- monoclinic La₃AsS₃ (P2₁/m): SOGGA (remark: without LO-TO splitting) maximum zone-center phonon frequency (no LO-TO splitting) 318 cm⁻¹
- triclinic C₁₂H₄I₄O₂S₄ (P-1): r²SCAN+rVV10 (remark: without LO-TO splitting) maximum zone-center phonon frequency (no LO-TO splitting) 3216 cm⁻¹
- C8H7BrO2 (P-1): PET-OMat-S+D3(BJ) (machine-learned potential) (remark: without LO-TO splitting) maximum zone-center phonon frequency (no LO-TO splitting) 3156 cm⁻¹
- cubic CoCuAs (cobalt copper arsenide) (F-43m): PET-OMat-S (machine-learned potential) (remark: without LO-TO splitting) maximum zone-center phonon frequency (no LO-TO splitting) 248 cm⁻¹
- monoclinic Zn₄HgS₄Te (Cm): MACE-MPA-0 (machine-learned potential) (remark: without LO-TO splitting) maximum zone-center phonon frequency (no LO-TO splitting) 290 cm⁻¹
- tetragonal Sc₄GaN₅ (scandium gallium nitride) (I-4m2): PBEsol (remark: without LO-TO splitting) maximum zone-center phonon frequency (no LO-TO splitting) 696 cm⁻¹
- triclinic Ni₄Ge (nickel germanide) (P-1): PBEsol (remark: without LO-TO splitting) maximum zone-center phonon frequency (no LO-TO splitting) 299 cm⁻¹
- tetragonal AgAsF₄ (P4/mmm): PET-MAD-S 1.6+D3(BJ) (machine-learned potential) (remark: without LO-TO splitting) maximum zone-center phonon frequency (no LO-TO splitting) 421 cm⁻¹
- Mg2GeO4 (Fd-3m), on the lattice of Mg2SiO4: PBEsol (remark: without LO-TO splitting) maximum zone-center phonon frequency (no LO-TO splitting) 811 cm⁻¹ [expt.: unstrained Mg2GeO4 (Fd-3m): highest zone-centre phonon = 777 cm⁻¹ (powder, Raman)]
- orthorhombic intermetallic La₄Pd₃Li (Pmm2): PET-OMAD-S (machine-learned potential) (remark: without LO-TO splitting) maximum zone-center phonon frequency (no LO-TO splitting) 328 cm⁻¹
- tetragonal intermetallic Pd₆NiBi (P4/mmm): PET-OMat-S (machine-learned potential) (remark: without LO-TO splitting) maximum zone-center phonon frequency (no LO-TO splitting) 200 cm⁻¹
- hexagonal SnSSe (P6₃mc), +2% (0001) biaxial strain: PET-OMat-S+D3(BJ) (machine-learned potential) (remark: without LO-TO splitting) maximum zone-center phonon frequency (no LO-TO splitting) 306 cm⁻¹
- americium(III) oxybromide, 2D sheet, both in-plane lattice constants changed by +1.5%: r2SCAN (remark: doubtful; without LO-TO splitting) maximum zone-center phonon frequency (no LO-TO splitting) 445 cm⁻¹
- orthorhombic Zr₃WN₆ (zirconium tungsten nitride) (Cmc2₁): PET-OMAD-S (machine-learned potential) (remark: without LO-TO splitting) maximum zone-center phonon frequency (no LO-TO splitting) 926 cm⁻¹
- triclinic C₈H₆F₃NO (P-1), at a pressure of 4.5 GPa: HSE06+D3(BJ) (remark: without LO-TO splitting) maximum zone-center phonon frequency (no LO-TO splitting) 3498 cm⁻¹
- rhombohedral In₂Sb₅ (indium antimonide) (R-3m): PET-OMAD-S (machine-learned potential) (remark: without LO-TO splitting) maximum zone-center phonon frequency (no LO-TO splitting) 102 cm⁻¹